crystal & space group & case & experiment & theory & remark & result \\
\hline
WZ GaAs & - & - & - & PET-OMAD-S (machine-learned potential) & - & frequency of the lowest Γ-point optical mode (negative values denote imaginary frequencies) 52.29 1/cm \\
Mo4S3Se4Te & No. 6 & ε_[010] = -0.5%, uniaxial & - & GFN1-xTB (tight binding) & doubtful: it relaxed to a cell whose proportions differ from the given one's by over 8% & strain-induced change in total energy 0.208 meV per atom; σ_uniaxial (tensile > 0) -0.678 GPa \\
ideal β-cristobalite GeO2 & - & - & GeO2 (rutile, P42/mnm): band gap = 4.6 eV & HSE06@PBE & - & calculated smallest direct gap 4.859 eV \\
In2Mn6CN & No. 123 & (001) biaxial strain, ε = -1% & - & DFT-PBEsol & - & density of states within about 0.2 eV of the Fermi energy 0.789 states/eV per atom; spin polarisation in the vicinity of the Fermi level -29.73 %; maximum local spin moment 1.215 μB; average in-plane stress (tensile positive) -5.186 GPa \\
B2NP & P3m1 & +1% biaxial strain in the (11-20) plane & - & DFT (LDA) & without LO-TO splitting & highest-frequency Γ mode without LO–TO splitting 961 1/cm \\
KBiRu2O6 & Imm2 & -4.5% uniaxial strain along [001], other dimensions held & - & rSCAN & - & calculated bandgap energy 0.00 eV \\
hexagonal NiMg2 & - & - & formation enthalpy = -12.4 kcal/mol (hexagonal, 298 K) & TPSS & doubtful: it includes the strain energy of another functional's geometry & formation energy from the elements -0.11 eV per atom \\
delta-WN & - & (0001) biaxial strain, ε = +1.2% & - & DFT-PBE & - & frequency of the lowest Γ-point optical mode (negative values denote imaginary frequencies) 434.4 1/cm \\
Bi4CdTe7 & No. 164 & - & - & GFN1-xTB (tight binding) & - & C44 30.48 GPa \\
ordered Si0.5Ge0.25Sn0.25 & No. 156 & - & - & GFN1-xTB (tight binding) & - & volume 24.9 Å³/atom \\
Li2PbHfSe4 & Pmm2 & at 1 GPa & - & DFT (LDA) & doubtful: the gap is so narrow that the bands may be inverted & electron effective mass 0.41 m_e \\
YCuCl4 & No. 10 & - & - & optB88-vdW & doubtful & orientationally averaged effective hole mass (harmonic average) 2.692 m_e \\
Cu4Ni2Co & No. 44 & - & - & DFT-PBE & - & calculated bandgap energy 0.00 eV \\
Ti2WNbO8 & No. 6 & - & - & DFT-r2SCAN & - & d_min(W–first shell) 1.933 Å; longest W bond length in the first coordination shell 2.046 Å \\
TaP & No. 194 & P = 7.5 GPa & TaP (I41md) at ambient pressure: highest zone-centre phonon = 411 cm⁻¹ (single crystal, Raman at room temperature) & DFT-PBE & without LO-TO splitting & highest-frequency Γ mode without LO–TO splitting 436 1/cm \\
ZrHfSr2O6 & No. 225 & - & - & DFT-PBEsol & - & energy relative to the Pmna phase 46.44 meV per atom \\
Ni3Co5Fe8 & No. 10 & (001) biaxial strain, ε = +1.6% & - & DFT-PBE & - & calculated bandgap energy 0.00 eV \\
Ni2Fe3 & No. 12 & ε_[001] = -0.75%, uniaxial & - & DFT-PBEsol & - & volume 10.9 Å³/atom \\
Ta5W3C8 & R-3m & - & - & DFT-r2SCAN & - & formation energy from the elements -0.38 eV per atom \\
VCoS2Br2 & - & atomically thin sheet, +2.25% in-plane biaxial strain & - & PBE+U & - & maximum local spin moment 1.714 μB \\
Ca2Co3Si4 & Ibam & - & - & DFT-PBE & - & formation energy from the elements -0.51 eV per atom \\
Cd2PtZn & P4/mmm & -3.6% biaxial strain in the (001) plane & - & rSCAN & doubtful & average vF 10.06 10⁵ m/s \\
Ti3SiO8 & No. 12 & - & - & DFT-PBE & - & d_min(Ti–first shell) 1.923 Å; longest Ti bond length in the first coordination shell 2.006 Å \\
NiTi3Si4 & No. 6 & (100) biaxial strain, ε = -3% & - & DFT-PBEsol & - & volume 13.2 Å³/atom \\
Ir2TiHfSi4 & No. 6 & (001) biaxial strain, ε = +2% & - & DFT-PBEsol & - & volume 14.7 Å³/atom \\
orthorhombic SiS2 & - & ε_[010] = -1.5%, uniaxial & - & PBE+D3 & - & electron effective mass 0.96 m_e \\
TiZrSr2O6 & No. 25 & - & - & rigid-ion Morse (force field) & doubtful & volume 13.3 Å³/atom \\
LiHV2O6 & No. 146 & - & - & DFT-PBEsol & - & electron effective mass 2.16 m_e \\
ordered Ge0.25Si0.75 & No. 63 & - & - & GFN1-xTB (tight binding) & - & ΘD (elastic) 449.6 K \\
TaSSe & P-3m1 & P-3m1 order with 25% unlike pairs & - & RPBE & doubtful & density of states within about 0.4 eV of the Fermi energy 0.632 states/eV per atom \\
NiMn3N & No. 221 & - & - & DFT-PBEsol & - & spin polarisation in the vicinity of the Fermi level 4.15 % \\
zincblende CdO & - & - & CdO (Fm-3m): bulk modulus = 140 GPa & DFT (LDA) & - & bulk elastic modulus 118 GPa \\